Compound	Symmetry	System	Functional	Remark	Result	experiment
LuRh3B2	P6/mmm, hexagonal	-	derived from r2SCAN and from Eliashberg theory (on PBEsol's linear response)	-	thermodynamic critical field at 0 K 37 mT	-
Nb2Ni7Ga5	P-3m1, trigonal	-	r2SCAN meta-GGA	-	volume 12.8 Å³ per atom	-
palladium(II) oxide chloride	I4_1/amd, tetragonal	-	r2SCAN meta-GGA	-	electronic permittivity by r2SCAN 6.43	-
1T'-tantalum(IV) telluride	C2/m, monoclinic	-	r2SCAN+rVV10	-	highest plasma frequency of any direction 3.41 eV; mean plasma frequency within the layers 2.61 eV	-
BaGe6	Cmcm	-	r2SCAN meta-GGA	-	volume 23.1 Å³ per atom	volume 22.73 Å³/atom (293 K, diffraction)
silver thioaluminate	P-4m2, tetragonal	-	r2SCAN+rVV10	-	density 3.95 g/cm³; energy above competing phases 37 meV/atom; cohesive energy 4.13 eV/atom	AgAlS2 (chalcopyrite, I-42d): density 3.93 g/cm³ (298 K)
ZrGeSb	P4/nmm	-	r2SCAN+rVV10	-	energy of formation -0.68 eV per atom	-
LiScS2	R-3m	-	a calculation of effective masses (r2SCAN on HSE06's structure, without spin-orbit coupling)	-	hole mass in the lightest direction 0.63 mₑ; hole mass in the heaviest direction 1.38 mₑ; holes' distance to the next band at their edge 0.00 eV; least vertical distance from the electrons' band to the next, near its edge, in r2SCAN 1.91 eV; holes' least distance to the next band, among the states near their edge 0.00 eV	-
K3YBi2	P63mc	-	r2SCAN+rVV10	-	energy of formation -0.56 eV per atom	-
germanous chloride	P2_1/c, monoclinic	-	rev-vdW-DF2	-	volume 27.7 Å³ per atom	-
CaIn2N2	P6_3/mmc, hexagonal	carriers: both	HSE06 with spin-orbit coupling where it matters	-	mean electron mass 0.16 electron masses	-
Rb3LuF6	I4/mmm	-	r2SCAN meta-GGA	-	electronic permittivity 1.93	-
Mg2AlB4	Immm, orthorhombic	-	r2SCAN meta-GGA	-	density 2.71 g/cm³; energy above competing phases 153 meV/atom; cohesive energy 4.54 eV/atom; states at Fermi level 0.14 per eV per atom	-
Li4Ca3Si2N6	C2/m, monoclinic	-	r2SCAN meta-GGA	-	volume 11.1 Å³ per atom	-
ThGeS	P4/nmm, tetragonal	-	r2SCAN+rVV10	-	width of the hyperbolic range of photon energy 0.97 eV; chroma C* 4; lightness L* 71; redness a* 1; yellowness b* 3; least plasma energy over polarisations 1.10 eV	-
rubidium graphite	Pmmm, orthorhombic	-	r2SCAN meta-GGA	-	density 2.50 g/cm³; cohesive energy 6.90 eV/atom; states at Fermi level 0.253 per eV per atom	-
NiSiSe	Pca2_1, orthorhombic	-	r2SCAN meta-GGA	without LO-TO splitting	top optical phonon 379 cm⁻¹	-
MnCrN2	P4/mmm, tetragonal	-	r2SCAN meta-GGA	-	calculated band gap 0.00 eV	-
Cs6K2O	I4/mmm	-	r2SCAN+rVV10	-	volume 82.7 Å³ per atom	-
BaMgSbAs	I4/mmm, tetragonal	species: O2	r2SCAN+rVV10	-	energy given off on taking up O2 9.37 eV per molecule; mass that the first step takes up as O2 4.5 %	-
Li2LaO2(OH)	P2_1/m, monoclinic	-	r2SCAN meta-GGA	-	energy of formation -2.40 eV per atom	-
LuSiB3O8	P2_1/c, monoclinic	-	r2SCAN meta-GGA	-	density 4.99 g/cm³; energy above competing phases 19 meV/atom; cohesive energy 6.83 eV/atom	-
Na2BH4	P2_1/m, monoclinic	-	r2SCAN meta-GGA	-	density 1.02 g/cm³; cohesive energy 2.80 eV/atom; states at Fermi level 0.096 per eV per atom	-
BaAl6Ge2	P4/mmm, tetragonal	wavelength: 532, thickness: 10	PBEsol, from the optical spectrum	-	plasma energy of the free electrons 5.93 eV	-
CaYS2	R-3m, rhombohedral	-	r2SCAN+rVV10	-	volume 21.6 Å³ per atom	-
LiSrAs	P-6m2	temperature: 300, grain: 50	Boltzmann equation in PET-MAD, on a structure that the potential relaxed and DFT didn't	-	share of the lattice thermal conductivity that is tunnelling between modes at 300 K by the Boltzmann equation in a learned potential 1 %; share of the heat-carrying phonons' scattering that is by four-phonon collisions at 300 K by the Boltzmann equation in a learned potential 28 %; free path beyond which half of the heat is carried at 300 K by the Boltzmann equation in a learned potential 14.6 nm; mean lattice thermal conductivity in grains of 50 nm at 300 K by the Boltzmann equation in a learned potential 2.84 W/(m K)	-
RbHgBi	P63/mmc	-	r2SCAN+rVV10	-	energy of formation -0.38 eV per atom	-
Li2Pb2Te3	R-3m, rhombohedral	-	r2SCAN+rVV10	-	volume 29.5 Å³ per atom	-
Zn2SeCl2	P-4m2, tetragonal	-	r2SCAN+rVV10	-	density-of-states mass of the electrons 0.28 mₑ; electron mass in the lightest direction 0.25 mₑ; electron mass in the heaviest direction 0.37 mₑ; electrons' distance to the next band at their edge 1.16 eV; density-of-states mass of the holes 4.51 mₑ; hole mass in the lightest direction 0.53 mₑ	-
LaSn	Cmcm, orthorhombic	-	r2SCAN meta-GGA	-	density 6.62 g/cm³; energy above competing phases -21 meV/atom; cohesive energy 4.52 eV/atom; states at Fermi level 0.72 per eV per atom	-
Cr3Mn2ZnSi9	C2	-	r2SCAN meta-GGA	-	net moment 0.00 μB per atom	-
Sc2FePd	Fm-3m, cubic	-	r2SCAN meta-GGA	-	energy of formation -0.38 eV per atom	-